Calculated properties

Calculations on EuMg$_2$H$_6$ (space group P4/mmm) with DFT-r2SCAN yield a volume of 12.3 Å³/atom. Calculations on RbCuHgS$_2$ (space group Cccm) with r2SCAN+rVV10 yield a volume of 23.0 Å³/atom. Calculations on Cs$_2$LiAgH$_4$ (space group F-43m) with DFT-HSE06 yield a formation energy of -0.18 eV/atom. Calculations on Ag2SO4 (space group Fddd) with DFT (LDA) yield a net magnetic moment of 0.00 μB/atom. Calculations on GdYSc$_2$O$_6$ (space group Pmc2$_1$) with DFT-PBE yield a volume of 13.8 Å³/atom. With DFT-r2SCAN, we obtain for WMn$_2$Co$_4$Ga (space group P4/mmm) a net magnetic moment of 1.37 μB/atom. With r2SCAN+D4, we obtain for H2SO4 (space group P21/c) a calculated band gap of 7.07 eV. Calculations on VCoB8 (space group P21212) with DFT-PBE yield a volume of 7.5 Å³/atom. With r2SCAN+U, we obtain for Y2CuTiO6 (space group P21/m) a volume of 12.6 Å³/atom. With DFT-PBE, we obtain for Sc$_3$IrC (space group Pm-3m) a net magnetic moment of 0.00 μB/atom. With DFT-r2SCAN, we obtain for NbMoN (space group P4/nmm) a net magnetic moment of 0.00 μB/atom. With DFT-PBE, we obtain for TbPdIn (space group P-62m) a bulk modulus of 86 GPa. With r2SCAN+rVV10, we obtain for K3Sb2Te3 (space group R3) (remark: the crystal is unstable) an energy given off on taking up O2 of 5.94 eV per molecule. With DFT-r2SCAN, we obtain for BaRh$_2$SnGe (space group P4/nmm) a bulk modulus of 95 GPa. With r2SCAN+U, we obtain for K$_2$WMoO$_6$ (space group C2/m) a volume of 12.6 Å³/atom. Calculations on Sr$_2$FeSbO$_6$ (space group Cmmm) with r2SCAN+U yield a net magnetic moment of 0.00 μB/atom. Calculations on WB2 (space group Imma) with DFT-PBE yield a volume of 8.9 Å³/atom. Experiment gives WB2 (P6/mmm) a volume of 8.03 Å³/atom (diffraction). Calculations on Li$_4$CdN$_2$ (space group Immm) with DFT-r2SCAN yield a net magnetic moment of 0.00 μB/atom. Calculations on CuCo$_2$O$_4$ (copper cobaltite) (space group I4$_1$/amd) with r2SCANh yield a formation energy of -1.25 eV/atom. Calculations on Li$_2$MgSn (space group Fm-3m) with DFT-r2SCAN yield a volume of 18.3 Å³/atom. Calculations on TaIBr4 (space group C2/m) with r2SCAN+D4 yield a density of 5.05 g/cm³ and an energy above competing phases of 6 meV/atom. With DFT-r2SCAN, we obtain for ZnAl3ZrN5 (space group R3m) a density of 4.58 g/cm³, an energy above competing phases of 25 meV/atom and a cohesive energy of 5.59 eV/atom. With DFT-r2SCAN, we obtain for Hf3Te2S2Br4 (space group P2/m) a net magnetic moment of 0.00 μB/atom. Calculations on Ti$_2$Co$_4$SnSi (space group R-3m) with DFT-r2SCAN yield a volume of 12.8 Å³/atom.